With PBEsol, we obtain for ordered Cd0.25Zn0.5Hg0.25Se0.75Te0.25 (space group Cm) an average volume per atom of 26.7 Å³/atom.
With SevenNet-0+D3(BJ) (machine-learned potential), we obtain for B1 cadmium oxide an average volume per atom of 13.4 Å³/atom. In the lab, it shows a volume of 12.94 Å³/atom (diffraction).
With r²SCAN+D3(BJ), we obtain for ZnCuPdCa (space group R3m) an average volume per atom of 18.9 Å³/atom.
Calculations on Sc5SiS4 (space group I4/m) with MACE-MPA-0 (machine-learned potential) yield an average volume per atom of 18.1 Å³/atom.
With MACE-MPA-0 (machine-learned potential), we obtain for ordered Fe6GaSi0.5Ge0.5 (space group I4/mmm) an average volume per atom of 11.9 Å³/atom.
Calculations on Al3CuTi4 (space group R3m) with PBEsol yield an average volume per atom of 15.7 Å³/atom.
With PET-MAD-S 1.6+D3(BJ) (machine-learned potential), we obtain for germanium (space group P4_2/mnm) an average volume per atom of 25.9 Å³/atom. Measurements on Ge (Fd-3m) find a volume of 22.64 Å³/atom (298 K, diffraction).
With PBEsol, we obtain for Y5LaAs5P (space group Cm) an average volume per atom of 24.2 Å³/atom.
Calculations on Sr4IrAu (space group P4/mmm) with r²SCAN yield an average volume per atom of 33.9 Å³/atom.
Calculations on Cu3NiCo3 (space group R3m) with EAM (force field) yield an average volume per atom of 11.4 Å³/atom.
With PBEsol, we obtain for VAgLi2S3Se (space group Cm) (remark: doubtful: two programs disagree under PBEsol) an average volume per atom of 25.7 Å³/atom.
Calculations on SmRu2Si2 (space group I4/mmm) with PBEsol+U yield an average volume per atom of 16.7 Å³/atom.
Calculations on SrAgAl5Ga (space group P4mm) with PBEsol yield an average volume per atom of 20.0 Å³/atom.
With MACE-MPA-0 (machine-learned potential), we obtain for PbHgGe4Se4Te2 (space group Cm) an average volume per atom of 26.3 Å³/atom.
Calculations on Zr3Y (space group P6_3/mmc) with r²SCAN yield an average volume per atom of 25.4 Å³/atom.
With HSE06, we obtain for Ge2Si (space group P2_1) an average volume per atom of 19.8 Å³/atom.
Calculations on Cu2Au4Ag4Mn (space group Cm) with r²SCAN yield an average volume per atom of 16.2 Å³/atom.
Calculations on ordered In0.4Al0.6P0.8Sb0.2 (space group R3m) with PBEsol yield an average volume per atom of 24.0 Å³/atom.
With r²SCAN, we obtain for AuCu4Co3Ru (space group Imm2) an average volume per atom of 12.4 Å³/atom.
Calculations on Pd3Au3InSb (space group Pm) with HSE06 yield an average volume per atom of 17.4 Å³/atom.
With r²SCAN, we obtain for ordered Hf3Nb3Sn0.5Si1.5 (space group R-3) an average volume per atom of 18.5 Å³/atom.
Calculations on AlY4S6 (space group C2) with PBEsol yield an average volume per atom of 21.3 Å³/atom.
Calculations on Nb2TaSi6 (space group C222) with OFR2 yield an average volume per atom of 14.4 Å³/atom.
Calculations on CoZr2Ge (space group Pmc2_1) with PET-OMat-S (machine-learned potential) yield an average volume per atom of 17.8 Å³/atom.
With r²SCAN+rVV10, we obtain for Al5Ni2Pt2Ru (space group P4mm) an average volume per atom of 13.0 Å³/atom.
Calculations on FePdNi3 (space group P-1) with r²SCAN yield an average volume per atom of 11.8 Å³/atom.
With MS-PBEl, we obtain for AlB2-type tantalum diboride (space group P6/mmm) an average volume per atom of 9.1 Å³/atom. Experimentally, it has a volume of 8.98 Å³/atom (diffraction).
With PBEsol, we obtain for Al2Hg2Au3AgSc8 (space group Cm) an average volume per atom of 19.6 Å³/atom.
Calculations on V2Mg2CaO8 (space group R3m) with PBEsol yield an average volume per atom of 11.8 Å³/atom.
Calculations on ErFe2Si2 (space group I4/mmm) with PBEsol yield an average volume per atom of 14.3 Å³/atom.
Calculations on strontium zinc oxide (space group Pnma) with PBEsol yield an average volume per atom of 13.5 Å³/atom. In experiments on it, the volume is 13.90 Å³/atom (diffraction).
With r²SCAN, we obtain for ordered Zr0.5Ti0.5O2 (space group I4_1md) an average volume per atom of 11.6 Å³/atom.